Computed values

ZrWN₂ in R3̄m by PBEsol => formation energy -1.01 eV/atom
ScNbGe₂Te₂ in P4mm by PET-OMat-S (machine-learned potential) => shear modulus (Hill average) 51.31 GPa, Young's modulus (Hill average) 126.4 GPa, elastic constant C11 135.2 GPa, elastic constant C12 59.95 GPa, elastic constant C13 54.28 GPa, elastic constant C33 105.7 GPa
NaMnH₃ in Pm3̄m, +1.5% biaxial strain in the (111) plane by PBE (remark: not the ground state; doubtful: it includes the strain energy of another functional's geometry) => energy relative to the unstrained cell -1.651 meV/atom
anatase-type zirconia in I4₁/amd, +2% biaxial strain in the (001) plane by SevenNet-0 (machine-learned potential) => volume 15.1 Å³/atom; vs lab value: unstrained ZrO2 (P21/c): volume = 11.70 Å³/atom (diffraction)
PdNiSi2 in Pmc21, +3% biaxial strain in the (100) plane by PBEsol => lattice constant a 3.196 Å, lattice constant b 6.022 Å, lattice constant c 5.510 Å, density 6.930 g/cm³, mean distance to the nearest neighbour 2.341 Å, shortest distance from Ni to its first shell of neighbours 2.310 Å
ordered LiTa₀.₅Nb₀.₅O₃ in C2, -0.5% biaxial strain in the (100) plane by PBEsol => mean electron effective mass 1.54 m_e
ordered Hf₀.₅Zr₀.₅SnO₄ in Pmmm by r2SCAN+rVV10 => calculated band gap 2.77 eV
ordered W₀.₇₅Mo₀.₂₅O₃ in Pmm2 by PBEsol => lattice constant a 5.302 Å, lattice constant b 10.61 Å, lattice constant c 3.954 Å, density 6.269 g/cm³, mean distance to the nearest neighbour 1.818 Å